Calculated properties

At the SevenNet-l3i5 (machine-learned potential) level, YGa$_2$Sc$_2$N$_5$ (I-4m2, tetragonal) shows a bulk modulus of 148 GPa.

At the PET-OMAD-S (machine-learned potential) level, TiZrC$_2$ (C2/m, monoclinic) shows a bulk modulus of 227 GPa.

Measurements on As2S3 (amorphous) find a bulk modulus of 13 GPa. According to MACE-MPA-0+D3(BJ) (machine-learned potential), As2S3 (C2/m) has a bulk modulus of 25 GPa.

At the Stillinger-Weber (force field) level, Hg$_5$SSe$_2$Te$_2$ (R3m, rhombohedral) shows a bulk modulus of 49 GPa.

According to PET-OMat-S (machine-learned potential), TlAgSTe (P1, triclinic) has a bulk modulus of 37 GPa.

At the SevenNet-l3i5 (machine-learned potential) level, Hf$_2$PbSrO$_6$ (P4/mmm, tetragonal) shows a bulk modulus of 164 GPa.

At the MACE-MPA-0+D3(BJ) (machine-learned potential) level, Sn$_3$ZrS$_8$ (C2/m, monoclinic) shows a bulk modulus of 46 GPa.

At the PET-OMat-S+D3(BJ) (machine-learned potential) level, Mg$_3$SeTe$_2$ (P3m1, trigonal) shows a bulk modulus of 40 GPa.

In the lab, Fe (Im-3m) shows a bulk modulus of 172 GPa (polycrystal, 298 K). At the r2SCAN meta-GGA level, Fe (Fm-3m, cubic) (remark: doubtful) shows a bulk modulus of 316 GPa.

At the MEAM (force field) level, Al$_4$Ni$_3$ (C2/m, monoclinic) (remark: doubtful: it relaxed to a cell whose proportions differ from the given one's by over 8%) shows a bulk modulus of 113 GPa.

As measured, LaN (Fm-3m) has a bulk modulus of 135.5 GPa (powder, high-pressure XRD). At the AM05 level, LaN (Fm-3m, cubic) (lattice parameters set to LaO values) shows a bulk modulus of 172 GPa.

At the DFT (PBE) level, Sn$_2$Si (P3m1, trigonal) shows a bulk modulus of 47 GPa.

At the DFT (PBEsol) level, Th2Cu (I4/mcm) shows a bulk modulus of 82 GPa.

Measurements on GaN (P63mc) find a bulk modulus of 207 GPa (wurtzite, single crystal, X-ray diffraction). At the DFT-LDA level, alpha-GaN shows a bulk modulus of 198 GPa.

According to r2SCAN meta-GGA, RuHf (Pm-3m, cubic) (lattice parameters set to HfCo values) has a bulk modulus of 270 GPa.

Experimentally, MgO (periclase, Fm-3m) has a bulk modulus of 160.3 GPa. According to SevenNet-0 (machine-learned potential), zinc-blende MgO has a bulk modulus of 111 GPa.

According to PET-MAD-S 1.6 (machine-learned potential), sulvanite Cu3NbS4 (P-43m) has a bulk modulus of 40 GPa.

At the MACE-MPA-0 (machine-learned potential) level, Ru3Fe3S8 (R-3m) shows a bulk modulus of 110 GPa.

According to SevenNet-0 (machine-learned potential), AlSc$_2$N$_3$ (P-3m1, trigonal) has a bulk modulus of 241 GPa.

At the DFT-LDA level, full-Heusler SnMnNi$_2$ shows a bulk modulus of 184 GPa.

According to MACE-MPA-0 (machine-learned potential), AlInAsSb (Pmm2, orthorhombic) has a bulk modulus of 52 GPa.

According to PET-OMat-S (machine-learned potential), SnCd$_4$Se$_5$ (I4/mmm, tetragonal) has a bulk modulus of 55 GPa.

At the DFT-LDA level, MgCdSSe (Pmm2, orthorhombic) shows a bulk modulus of 59 GPa.

At the SevenNet-0 (machine-learned potential) level, CuZnO2 (P3m1) shows a bulk modulus of 125 GPa.